Computed values

According to DFT (r2SCAN), tetragonal dihafnium silicide (I4/mcm) (-3% [100] uniaxial strain) has a lattice constant c of 5.205 Å, a density of 11.72 g/cm³, a mean distance to the nearest neighbour of 2.704 Å, a shortest distance from Si to its first shell of neighbours of 2.602 Å, a longest distance from Si to its first shell of neighbours of 2.781 Å and a mean transverse strain of 0.751 %. When unstrained Hf2Si (I4/mcm) is measured, c = 5.21 Å (powder) and the density is 11.685 g/cm³ (X-ray).

According to DFT (r2SCAN), rhombohedral Sc₄Ag₂MgAl (R-3m) (+0.75% [11-20] uniaxial strain) has a lattice constant c of 24.01 Å, a density of 4.468 g/cm³, a mean distance to the nearest neighbour of 2.933 Å, a shortest distance from Ag to its first shell of neighbours of 2.913 Å, a longest distance from Ag to its first shell of neighbours of 3.561 Å and a mean transverse strain of -0.225 %.

According to DFT-PBEsol, TlLiIrCl6 (P312) (remark: doubtful) has a lattice constant c of 6.280 Å and a mean distance from the Tl site to its 6 nearest neighbours of 2.953 Å.

At the hybrid DFT (HSE06) level, tetragonal AlB₄N₅ (I-4m2) (-0.5% isotropic strain within the (100) plane) shows a lattice constant c of 19.00 Å, a density of 3.542 g/cm³, a mean distance to the nearest neighbour of 1.601 Å, a shortest distance from N to its first shell of neighbours of 1.575 Å, a longest distance from N to its first shell of neighbours of 1.590 Å and a strain normal to the (100) plane of 0.137 %.